We ran r²SCAN on chalcopyrite CdSiAs2 and found that its mean atomic volume is 24.0 Å3/atom.

We ran r²SCAN on Fe3Ni3Ga2 in Fmmm and found that its mean atomic volume is 11.8 Å3/atom.

When WFr2OCl5 in I4mm, No. 107 ((001) in-plane biaxial strain of +1%) is calculated with HSE, the mean atomic volume is 33.2 Å3/atom.

We ran LDA on fcc V and found that its mean atomic volume is 13.0 Å3/atom. In experiments on V (Im-3m), the volume is 13.86 Å³/atom (diffraction).

We ran PET-OMat-S+D3(BJ) (machine-learned potential) on ordered In0.5Al0.5S0.25Se0.75 in Cm, No. 8 and found that its mean atomic volume is 25.9 Å3/atom.

We ran PET-OMat-S (machine-learned potential) on Al4RhNiPt2Ir4 in I4mm, No. 107 and found that its mean atomic volume is 14.0 Å3/atom.

We ran GGA-PBEsol on Ir2SbAsTe2 in Pm, No. 6 and found that its mean atomic volume is 21.6 Å3/atom.

We ran CHGNet 0.3.0 (machine-learned potential) on Ga4NP2As in R3m (at 6 GPa) and found that its mean atomic volume is 17.8 Å3/atom.

We ran GGA-PBEsol on AgAl4 in I4/mmm and found that its mean atomic volume is 16.2 Å3/atom.

When ordered NaIn0.5Ga0.5Se2 in I-4, No. 82 is calculated with r²SCAN, the mean atomic volume is 28.4 Å3/atom.

We ran r2SCAN+D3(BJ)-ATM on MAX-phase GaNb2C and found that its mean atomic volume is 14.3 Å3/atom.

When Au2Al2SeS3 in P1 is calculated with GGA-PBEsol, the mean atomic volume is 19.3 Å3/atom.

When Sn2Ru2LaCa in P4mm, No. 99 is calculated with MACE-MPA-0 (machine-learned potential), the mean atomic volume is 25.0 Å3/atom.

We ran GGA-PBEsol on SnVO2 in R-3m, No. 166 and found that its mean atomic volume is 13.3 Å3/atom.

When CoRhMo2 in Pmmm, No. 47 is calculated with HSE, the mean atomic volume is 13.4 Å3/atom.

When Heusler AlRu2Nb ([111] axis strained uniaxially by +1%) is calculated with HSE, the mean atomic volume is 14.4 Å3/atom. Experimentally, unstrained AlRu2Nb (Fm-3m) has a volume of 14.43 Å³/atom (diffraction).